Simulation summary

Task: estimate the PBEsol result for TiHfSr₂O₆ (#87) (+2.4% biaxial strain parallel to (001)).
Answer: strain perpendicular to the (001) plane -1.324 %

Q: What does EAM (force field) give for L12 Au₃Pd (#221) (-3% uniaxial deformation along [001])?
A: The cell volume per atom is 16.4 Å³/atom.

Q: What does r2SCAN give for SiO₂ (#9) (remark: doubtful)?
A: The harmonic mean of the directional hole effective masses is 2.507 m_0.

Q: What does PBE give for TaScY₂O₇ (#65) (in the La₂ScTaO₇ lattice)?
A: The ⟨dNN⟩ is 2.149 Å and the mean distance between the yttrium site and the 6 closest atoms is 2.367 Å.

Task: estimate the PBE result for Zn₄Cu₂AuPt (#47).
Answer: formation enthalpy -0.26 eV atom⁻¹

Task: estimate the PBE result for CuPt (#65) (12 GPa).
Answer: electronic DOS in a window of about ±0.2 eV centered on the Fermi energy 0.434 states/eV per atom, average vF 7.659 10⁵ m/s and H − H(CsCl-type) 19.94 meV/atom

Q: What does PBEsol give for a 2D slab of TlI (in-plane εxx = εyy = +2%)?
A: The calculated energy gap is 2.63 eV.

Q: What does PBEsol give for Pd₂Au (#164) (in the AuAg₂ lattice)?
A: The Fermi-level density of states is 1.694 states/eV per atom and the average vF is 2.511 10⁵ m/s.

Q: What does r2SCAN+rVV10 give for In₃P₂As (#186)?
A: The electron band mass is 0.07 m_0.

Task: estimate the HSE06 result for ZnSiN₂ (#160) (10 GPa).
Answer: calculated energy gap 2.19 eV

Task: estimate the CHGNet 0.3.0+D3(BJ) (machine-learned potential) result for ScInCu₂O₄ (#162) (-1.5% uniaxial deformation along [0001]).
Answer: cell volume per atom 13.2 Å³/atom

Q: What does PBE+D3 give for a 2D slab of SnO (in-plane εxx = εyy = +1.6%)?
A: The E_vac − E_CBM is 2.86 eV.

Task: estimate the r2SCAN result for a sheet of Mo2ZrSe6 (remark: doubtful).
Answer: E_vac − EF 5.22 eV

Q: What does PBEsol give for Cu₂GeO₂ (#15)?
A: The electron band mass is 0.53 m_0.

Q: What does PET-MAD-S 1.6 (machine-learned potential) give for NiAl2 (P-3m1) (-1.6% uniaxial strain along [0001]) (remark: without LO-TO splitting)?
A: The highest Γ-point phonon frequency is 390 cm⁻¹.

Q: What does PET-MAD-S 1.6+D3(BJ) (machine-learned potential) give for ordered Ge₀.₂Si₀.₈C (#119)?
A: The formation enthalpy is -0.22 eV atom⁻¹.

Q: What does BLYP give for Mo₃W₂Ta₂ (#12)?
A: The electronic DOS in a window of about ±0.2 eV centered on the Fermi energy is 0.469 states/eV per atom.

Task: estimate the PBE+D3(BJ) result for SiCO₄ (#65).
Answer: unit-cell parameter a 6.061 Å, b 6.364 Å, cell length c 2.405 Å, density 3.726 g/cm^3, ⟨dNN⟩ 1.621 Å and minimum first-shell distance around Si 1.668 Å

Q: What does PBE give for ScIn2AlO6 (R3)?
A: The polycrystalline shear modulus in the Voigt-Reuss-Hill approximation is 72.90 GPa, the Young's modulus E in the Hill approximation is 191.4 GPa, the C11 is 299.1 GPa, the C12 is 149.4 GPa and the C13 is 103.4 GPa.

Task: estimate the PBEsol result for ordered Hf₀.₇₅Zr₀.₂₅O₂ (#25) (6 GPa) (remark: without LO-TO splitting).
Answer: highest Γ-point phonon frequency 698 cm⁻¹

Q: What does GFN1-xTB (tight binding) give for α-Si₃N₄ (#159)?
A: The cell volume per atom is 11.4 Å³/atom.
When Si3N4 (P31c) is measured, the volume is 10.49 Å³/atom (diffraction).

Task: estimate the PET-OMat-S (machine-learned potential) result for VNb₃C₂ (#156) (+3.6% shear deformation between [0001] and [112̄0]).
Answer: ΔE vs. the undeformed cell 3.043 meV/atom and τ 2.073 GPa

Task: estimate the PBE result for Co₆MoTa (#123) (+3% biaxial strain parallel to (001)) (remark: doubtful).
Answer: total magnetic moment per atom 0.29 μB/atom

Task: estimate the PET-OMat-S+D3(BJ) (machine-learned potential) result for Bi₄AsTe₄I (#12).
Answer: cell volume per atom 33.0 Å³/atom